Calculated properties

formula & space group & functional & remark & energy of formation [eV per atom] & observed \\
\hline
rocksalt NbC & - & PBE & doubtful: it includes the strain energy of another functional's geometry & -0.6 & formation enthalpy = -33.6 kcal/mol (cubic) \\
cubic ZrCoP & F4̄3m, no. 216 & LDA & - & -1.1 & - \\
cubic In₄P₃Bi & P4̄3m, no. 215 & PBEsol & - & -0.1 & - \\
hexagonal WVN₂ & P6̄m2, no. 187 & PBEsol & - & -0.9 & - \\
tetragonal RuIrCuAg & P4mm, no. 99 & PBEsol & - & 0.2 & - \\
YAu2Sn & Fm-3m & optB88-vdW & - & -0.7 & - \\
cubic NbW₃ & Pm3̄m, no. 221 & PET-OMAD-S (machine-learned potential) & - & 0.5 & - \\
trigonal HfWVC₃ & P3m1, no. 156 & revPBE & doubtful: it includes the strain energy of another functional's geometry & -0.4 & - \\
tetragonal RhPtCu₂ & P4/mmm, no. 123 & PBE & doubtful: it includes the strain energy of another functional's geometry & 0.1 & - \\
tetragonal TiSiC₂ & P4̄m2, no. 115 & PET-OMAD-S (machine-learned potential) & - & 0.0 & - \\
trigonal Y₃Mg₂Tl & P3̄m1, no. 164 & LAK & doubtful: it includes the strain energy of another functional's geometry & -0.2 & - \\
trigonal Pb₂CdS₂Se & P3̄m1, no. 164 & LDA & - & -0.6 & - \\
trigonal HfTaCN & P3m1, no. 156 & PW91 & - & -1.1 & - \\
trigonal Al₃PAs₂ & P3m1, no. 156 & LDA & doubtful: it includes the strain energy of another functional's geometry & -0.5 & - \\
cubic perovskite CsCaBr3 & Pm-3m & SCAN & - & -2.4 & - \\
wurtzite CuI & - & PW91 & - & -0.3 & CuI (F-43m): formation enthalpy = -67.8 kJ/mol (298.15 K) \\
rhombohedral CdSnS₂ & R3m, no. 160 & r²SCAN & doubtful: it includes the strain energy of another functional's geometry & -0.4 & - \\
cubic TaWMo₂ & F4̄3m, no. 216 & r²SCAN & - & -0.1 & - \\
Sr4H4BrCl3 & I4mm & PBEsol & - & -1.6 & - \\
collapsed tetragonal CaFe₂As₂ & - & revTPSS & doubtful: it includes the strain energy of another functional's geometry & -0.5 & - \\
hexagonal BeZrSi & P6₃/mmc, no. 194 & LDA & - & -0.8 & - \\
hexagonal BP & P6₃/mmc, no. 194 & PBE+D3 & - & 0.7 & BP (F-43m): formation enthalpy = -115 kJ/mol (give or take 0.024, from β-rhombohedral boron and white phosphorus, at 298 K, by fluorine combustion calorimetry) \\
HfMg2B6 & R-3m & PBEsol & - & -0.4 & - \\
NiAs-type VP & - & PBEsol & - & -0.9 & formation enthalpy = -255.2 kJ/mol (298 K) \\